Calculated properties

* CdZnO2 in R3m, +3% uniaxial strain along [0001], other dimensions held: B3LYP computed lowest direct bandgap 1.620 eV
* BaTiS2H2 in Pmm2: PBEsol computed lowest direct bandgap 0.602 eV
* LaOCl in #129: PBE+D3(BJ) computed lowest direct bandgap 4.044 eV
* Ag2S in Pn-3m: HSE06@PBE computed lowest direct bandgap 2.766 eV [experiment: Ag2S (P21/c): band gap = 0.92 eV (powder, diffuse reflectance spectroscopy)]
* NaBiZr2O6 in #146, +1% (10-10) biaxial strain: HSE06@PBE computed lowest direct bandgap 4.636 eV
* InAl2As3 in #156, -2% (0001) biaxial strain: r2SCAN computed lowest direct bandgap 1.376 eV
* Ga2PAs in #8: HSEsol computed lowest direct bandgap 1.622 eV [experiment: GaP0.5As0.5 (alloy, F-43m): smallest direct gap = 2.04 eV (polycrystal, 1e+17 carriers per cm³, 300 K, electroreflectance)]
* zinc-blende GaN in F-43m, at 6 GPa: GW (G0W0 from PBE) computed lowest direct bandgap 2.984 eV [experiment: GaN (zincblende, F-43m) at ambient pressure: band gap = 3.3 eV (0 K)]
* HfSnS2Se2 in #156, -1.5% (0001) biaxial strain: GW (G0W0 from PBE) computed lowest direct bandgap 1.893 eV
* YScAl2N4 in #10, -1.5% (001) biaxial strain: optB88-vdW computed lowest direct bandgap 0.674 eV
* Pb2SSe in #166, [1-100]–[0001] shear strain: +4.5%: revPBE computed lowest direct bandgap 0.475 eV [experiment: unstrained PbS0.5Se0.5 (alloy, Fm-3m): band gap = 0.33 eV (300 K)]
* AgInClBr in #38, uniaxial strain ∥ [100]: -1%: HSE06@PBE computed lowest direct bandgap 2.698 eV
* YIn2AlN4 in #139: PBE (remark: doubtful: the gap is so narrow that the bands may be crossed or inverted) computed lowest direct bandgap 0.490 eV
* Sn3MgO4 in #38, +0.8% (001) biaxial strain: PBE0@PBE computed lowest direct bandgap 3.625 eV
* InAlS3 in R-3c: HSE06@PBE computed lowest direct bandgap 2.010 eV
* Al2PAs in P3m1: HSE03 computed lowest direct bandgap 2.416 eV